DFT results

* ordered In₀.₈Al₀.₂As [No. 8], neutral arsenic monovacancy (V_As) (site 4 of 5), supercell of 30 atoms: PBE average outward movement of the atoms coordinating the defect site -0.045 Å, maximum displacement of a host atom from its unrelaxed position 0.866 Å
* BaSr2Ti3O9 [P4/mmm], neutral O vacancy (site 1 of 4), 30-atom cell: PBEsol (remark: doubtful: the moment doesn't fit the electron count, so bands are partly filled on this k-mesh) net magnetic moment of the simulation cell (spin only) 1.003 μB, largest single-site spin moment (m_max) 0.121 μB
* BiSbSe₂Te [No. 10]: PBE+D3(BJ) volume per atom 29.0 Å³ per atom
* BaZn₂P₂ [No. 139], neutral zinc monovacancy (V_Zn), supercell of 25 atoms: PBEsol average outward movement of the atoms coordinating the defect site 0.050 Å, maximum displacement of a host atom from its unrelaxed position 0.157 Å
* ordered NbAs₀.₃₇₅P₀.₆₂₅ [No. 8], neutral arsenic self-interstitial (Asᵢ), supercell of 32 atoms: PBE density of electronic states g(E) within roughly 0.4 eV on either side of the Fermi level 0.404 states/eV per atom
* SrLaCuBO₅ [No. 100]: PBE (remark: doubtful: it includes the strain energy of another functional's geometry) E_form -2.60 eV atom⁻¹
* BiVS₂Se₂ [No. 6], 2D form, 2-layer slab: PBE+D3(BJ) (remark: doubtful) density of electronic states g(E) within roughly 0.2 eV on either side of the Fermi level 0.242 states/eV per atom
* Ba3Al2Si2 [Immm], (010) surface, 10.0 Å film: MACE-MPA-0 (machine-learned potential) surface energy γ 0.58 J m⁻²
* ScGaO₃ [No. 161]: r2SCAN mixing energy relative to Sc₂O₃ and Ga₂O₃ in the R3̄c structure 29.32 meV per atom
* fluorite-type cobalt disilicide [No. 225], (111) slab, thickness t = 18.4 Å: PBEsol work function φ 5.15 eV; vs observed: CoSi2 (Fm-3m): work function 4.4 eV
* ordered Sn₀.₂Si₀.₈C [No. 160], substitutional nitrogen on the carbon site (N_C) (site 5 of 5), 1-in-15 replacement: PBE substitution energy E_sub 0.21 eV
* monoclinic InSe [C2/m], sheet, 3 layers: HSE06@PBE electron affinity 3.89 eV; vs observed: InSe (layered, R3m): electron affinity 4.45 eV (few layers)
* In₃Se₂S [No. 8]: PBE+D3(BJ) volume per atom 28.3 Å³ per atom
* ScVSi₂ [No. 31], (100) slab, thickness t = 3.6 Å: rSCAN (remark: doubtful: so small a gap may close between the k-points) theoretical bandgap energy 0.03 eV
* Mo₃Co₂Si₃ [No. 63]: r2SCAN density of electronic states g(E) within roughly 0.4 eV on either side of the Fermi level 0.696 states/eV per atom
* MnZnO₂ [No. 187], (112̄0) slab, thickness t = 7.1 Å: PBEsol (remark: not the ground state) theoretical bandgap energy 0.00 eV
* H-phase Ti₂CS, (112̄0) slab, thickness t = 6.3 Å: r2SCAN density of electronic states g(E) within roughly 0.2 eV on either side of the Fermi level 0.469 states/eV per atom
* MnVO₄ [No. 65], (100) slab, thickness t = 12.6 Å: rev-vdW-DF2 density of electronic states g(E) within roughly 0.2 eV on either side of the Fermi level 0.501 states/eV per atom, spin polarization P close to the Fermi level -41.38 %, largest single-site spin moment (m_max) 2.587 μB
* antifluorite magnesium silicide, (111) slab, thickness t = 7.3 Å: PBEsol valence band maximum below the vacuum level 3.45 eV
* ordered Sb₂Se₁.₅Te₁.₅ [No. 12], 2D form, layer number N = 1: LDA electron affinity 4.81 eV
* monoclinic cobalt monogermanide: LDA lattice parameter a 11.44 Å, lattice parameter b 3.672 Å, unit cell dimension c 4.821 Å, density 8.753 g/cc, nearest-neighbor distance averaged over all atoms 2.342 Å, β (conventional cell) 99.49 deg; vs observed: a = 11.65, b = 3.807, c = 4.945 Å (on the paper's own axes), density 8.24 g/cm³ (Ni3Sn4 type, pycnometric)
* PbSnSSe [No. 160]: PET-OMAD-S (machine-learned potential) elastic stiffness constant C44 44.63 GPa, ν (Hill average) 0.298, longitudinal sound velocity vl (polycrystalline) 3.497 km s⁻¹, polycrystalline shear wave velocity 1.877 km s⁻¹, θD from elastic constants 210.7 K
* Cd4Hg2SSe5 [Cm], neutral S interstitial, 36-atom cell: r2SCAN theoretical largest Eg near the Fermi energy 0.580 eV, theoretical HOMO-LUMO gap 0.580 eV
* L12 TaCo₃ [No. 221], (111) slab, thickness t = 4.1 Å: PBEsol nearest-neighbor distance averaged over all atoms 2.420 Å, height difference between the highest and lowest nuclei in the film 1.954 Å, shortest interatomic distance 2.420 Å
* ordered In₀.₅Ga₀.₅P₀.₅Sb₀.₅ [No. 160], (112̄0) slab, thickness t = 6.3 Å: PBEsol surface energy γ 0.43 J m⁻²
* TiAl2 [Cmmm], (010) surface, 12.1 Å film: r2SCAN (remark: doubtful: it includes the strain energy of another functional's geometry) surface energy γ 1.71 J m⁻²
* yttrium nitride (YN), (001)-oriented film, thickness ≈ 7 Å, Sc substituted for the outermost Y: HSE03 valence band maximum below the vacuum level 4.25 eV
* SnSi₂Ge₃ [No. 8], neutral tin on the silicon site (Sn_Si) (next to 2 Ge, 1 Si and 1 Sn), supercell of 36 atoms: PBEsol average outward movement of the atoms coordinating the defect site 0.163 Å, maximum displacement of a host atom from its unrelaxed position 0.173 Å
* SnGe2 [P3m1]: PBE volume per atom 27.9 Å³ per atom
* ordered Ta₀.₇₅Nb₀.₂₅S₁.₇₅Se₀.₂₅ [No. 156], substitutional chlorine on the selenium site (Cl_Se), 1-in-4 replacement: PBE+D3(BJ) lattice parameter a 3.311 Å, unit cell dimension c 23.64 Å, mean dopant-site bond length (CN = 3) 2.562 Å, per-atom volume change ΔV/V0 0.137 %
* Ga2Al3AsSb4 [R3m], (11-20) surface, 4.3 Å film: MACE-MPA-0 (machine-learned potential) surface energy γ 0.43 J m⁻²
* Cu2Ag4GaSn [Amm2]: optB86b-vdW (remark: doubtful: it includes the strain energy of another functional's geometry) mixing energy relative to Cu₆GaSn and Ag₆GaSn in the P6̄m2 structure 50.32 meV per atom